Computed values

LuOBr (R-3m) by r2SCAN+rVV10 → heat of formation -3.19 eV/atom
RbGaSi₇Te₁₂ (P1), temperature: 300 by r2SCAN → phonon thermal conductivity κ_ph in the direction where it is highest, from the Boltzmann equation with r2SCAN at 300 K 0.27 W m⁻¹ K⁻¹, r2SCAN-BTE orientationally averaged lattice thermal conductivity at 300 K in the isotopically pure limit 0.24 W m⁻¹ K⁻¹, four-phonon scattering rate of heat-carrying phonons normalized to their total rate at 300 K (Boltzmann equation, r2SCAN functional) 28.6 %, phonon mean free path at 50% cumulative lattice thermal conductivity at 300 K (BTE, r2SCAN) 13.4 nm, κ_ph,a (300 K, r2SCAN BTE) 0.22 W m⁻¹ K⁻¹, κ_ph(300 K) parallel to b from the Peierls–Boltzmann equation at the r²SCAN level 0.24 W m⁻¹ K⁻¹
indium arsenide, temperature: 300 by HSE06 → lattice thermal conductivity along the most conductive direction at 300 K from the Boltzmann transport equation with HSE06 27.98 W m⁻¹ K⁻¹, Tr(κ_L)/3 of the isotope-pure crystal at 300 K from the phonon Boltzmann equation with HSE06 28.04 W m⁻¹ K⁻¹, proportion of heat-carrying phonon scattering due to 4-phonon interactions at 300 K (Peierls-Boltzmann equation, HSE06 hybrid functional) 18.0 %, cutoff MFP giving half of the total lattice thermal conductivity at 300 K by the BTE with the HSE06 hybrid functional 445.9 nm, phonon thermal conductivity along a at 300 K from the BTE with HSE06 force constants 27.98 W m⁻¹ K⁻¹, b-axis lattice thermal conductivity at 300 K (HSE06, phonon BTE) 27.98 W m⁻¹ K⁻¹; vs expt.: thermal conductivity = 30 W/(m K) (300 K)
CaAu₂O₄ (I4₁/a) by r2SCAN → heat of formation -1.24 eV/atom
CsRbTlAsTe₃ (P2₁3), temperature: 300 by Boltzmann equation in r2SCAN+rVV10 → direction-averaged lattice contribution to the thermal conductivity at 300 K from Boltzmann transport theory at the r2SCAN level 0.26 W m⁻¹ K⁻¹, smallest principal value of the lattice thermal conductivity tensor at 300 K from the Boltzmann transport equation with r²SCAN 0.26 W m⁻¹ K⁻¹, max/min LTC anisotropy at 300 K (DFT-r2SCAN + BTE) 1.00, mean fractional phonon linewidth ⟨Γ/ω⟩ at T = 300 K from vdW-corrected r²SCAN 5.6 %, proportion of κ_lat due to interband phonon tunnelling at 300 K (r2SCAN with vdW interactions) 47 %
ScV₄C₄H (I4/m) by r2SCAN → magnetic moment per atom 0.00 μ_B/atom
SrLaTi₂O₅N (Pc) by HSE06 → calculated E_g^dir 2.79 eV
(130) CsFeF₆ surface (Cmmm) by r2SCAN+U → surface energy γ 0.14 J/m2